Calculated properties

Crystal	Symmetry	Theory	Atomic volume [Å3/atom]	expt.
NaSnP	R3m	r2SCAN meta-GGA	25.8	-
Al6Si4Sb	R-3c	DFT (PBEsol)	17.5	-
BaCuH3	Pm-3m	r²SCAN+rVV10	11.8	-
Sr2IrH4	I4/mmm	r2SCAN meta-GGA	15.4	-
NbO(AsO4)	P4/n	r2SCAN meta-GGA	12.6	-
PaSe	P-6m2	r2SCAN meta-GGA	25.0	-
YCuSi	P63/mmc	r²SCAN+rVV10	18.4	volume = 18.49 Å³/atom (diffraction)
La3TiBi5	P63/mcm	r²SCAN+rVV10	29.5	volume = 29.26 Å³/atom (293 K, diffraction)
LaSbS3	Pnma	r2SCAN meta-GGA	25.1	-
Sc2PtAu	P4/mmm	DFT (PBEsol)	18.1	-
K2MgTa2O7	R-3m	HSE06 hybrid DFT	19.5	-
BaTh4P5	R-3m	r2SCAN meta-GGA	27.0	-
Si4O7F2	P1	r²SCAN+rVV10	14.3	-
LiCaAs	Pnma	r²SCAN+rVV10	20.2	-
K6HgTeSe3	P63mc	r²SCAN+rVV10	34.3	-
Na2S2O6 (sodium dithionate)	P321	r2SCAN meta-GGA	13.9	-
Zr3O3N2	Cmcm	r2SCAN meta-GGA	14.3	-
La2Ir3Si	R-3m	r2SCAN meta-GGA	18.7	-
ScAlN2	R3m	r²SCAN+rVV10	12.4	-
BiGaWO6	P312	r2SCAN meta-GGA	12.7	-
NaLaO2 (sodium lanthanum oxide)	R-3m	r2SCAN meta-GGA	16.1	-
(HF)3(NF3)	P1	r²SCAN+D4	12.2	-
HfMoSb4	Cm	r²SCAN+rVV10	22.8	-
Tl2Ge2Te3	C2	r²SCAN+rVV10	32.1	-